PET-MAD-S 1.6 (machine-learned potential) gives monoclinic HfO₂ [P2₁/c, No. 14] (-2.4% uniaxial deformation along [100]) a cell volume per atom of 11.4 A^3/atom. In the lab, unstrained HfO2 (P21/c) shows a volume of 11.53 Å³/atom (diffraction).
DFT-r2SCAN gives GaScZn₂ [P4/mmm, No. 123] a cell volume per atom of 16.4 A^3/atom.
SG4 gives Mo₂Nb₃Ta₂ [R3̄m, No. 166] a cell volume per atom of 16.8 A^3/atom.
DFT-PBEsol predicts that monoclinic Ga₂S₃ has a cell volume per atom of 21.3 A^3/atom. Experiment gives it a volume of 21.34 Å³/atom (294 K, diffraction).
HISS predicts that Mg3Nb2O8 [C2/m] (-1.5% uniaxial strain along [001]) has a cell volume per atom of 11.6 A^3/atom.
DFT-PBEsol gives GaInS₂ [P2₁/m, No. 11] (+0.8% equibiaxial strain in (010)) a cell volume per atom of 27.1 A^3/atom.
GFN1-xTB (tight binding) predicts that AsIn₄P₂Sb [P3m1, No. 156] (under an applied pressure of 4 GPa) has a cell volume per atom of 27.0 A^3/atom.
optB86b-vdW gives PtY₃Zn₂ [P3̄m1, No. 164] a cell volume per atom of 21.6 A^3/atom.